Q: What does WC give for antifluorite beryllium carbide ([111] axis strained uniaxially by -0.75%)?
A: The calculated band-gap energy is 2.2 eV.

Task: estimate the DFT (LDA) result for MgMn2S4 (space group Fd-3m) (-1.5% uniaxial strain along [110]).
Answer: average volume per atom 16 Å^3/atom

Task: estimate the PBEsol+D3(BJ) result for AlGa₂In₃As₆ (space group No. 8) (remark: doubtful: it includes the strain energy of another functional's geometry).
Answer: formation energy -0.2 eV atom⁻¹

Task: estimate the PBE+D3(BJ) result for 6H-zinc sulfide.
Answer: calculated band-gap energy 2.0 eV
Experiment gives it a band gap of 3.84 eV (6H).

Q: What does DFT-PBE give for MoPdGe (space group P-62m) (-3% biaxial strain in the (10-10) plane)?
A: The average volume per atom is 15 Å^3/atom.

Q: What does DFT-PBEsol give for marcasite iron disulfide?
A: The cell parameter a is 4.370 angstrom, the length of lattice vector b is 5.338 angstrom, the unit cell dimension c is 3.347 angstrom, the ρ_calc is 5.103 g/cm³ and the average distance from each atom to its closest neighbor is 2.195 angstrom.
As measured, it has a = 4.447, b = 5.429, c = 3.385 Å (marcasite, single crystal, 160 K, Pnnm setting, single-crystal X-ray diffraction, on the paper's own axes) and a density of 4.9 g/cm³ (marcasite).

Q: What does PET-OMat-S (machine-learned potential) give for IrCo3 (space group Pm-3m) (on the lattice of TaCo3) (remark: without LO-TO splitting)?
A: The highest optical phonon frequency at Γ is 196 cm⁻¹.

Task: estimate the DFT-PBEsol result for MnCr₂B₂ (space group No. 127) (remark: not the ground state).
Answer: calculated band-gap energy 0.0 eV